Simulation summary

Q: What does DFT-HSE06 give for Cu<sub>2</sub>CdSiS<sub>2</sub>Se<sub>2</sub> [No. 42] (at 2 GPa)?
A: The atomic volume is 20.4 Å³/atom.

Task: estimate the AM05 result for SrCa<sub>2</sub>LaNi [No. 123].
Answer: atomic volume 34.1 Å³/atom

Q: What does vdW-DF2 give for L12 TiIr3 [Pm-3m] (at 10 GPa)?
A: The atomic volume is 15.1 Å³/atom.
When TiIr3 (Pm-3m) at ambient pressure is measured, the volume is 14.21 Å³/atom (diffraction).

Q: What does DFT-HSE06 give for Sc<sub>2</sub>IrPd [No. 123]?
A: The atomic volume is 17.2 Å³/atom.

Task: estimate the HISS result for In5Sb3As2 [C2].
Answer: atomic volume 31.6 Å³/atom

Task: estimate the DFT-r2SCAN result for BaSrAu2P2 [Imm2].
Answer: atomic volume 24.5 Å³/atom

Q: What does DFT-r2SCAN give for Ac<sub>4</sub>Se<sub>3</sub>STe<sub>2</sub> [No. 8]?
A: The atomic volume is 35.5 Å³/atom.

Q: What does PET-OMAD-S (machine-learned potential) give for In<sub>5</sub>B<sub>2</sub>AsSb<sub>6</sub> [No. 160]?
A: The atomic volume is 28.5 Å³/atom.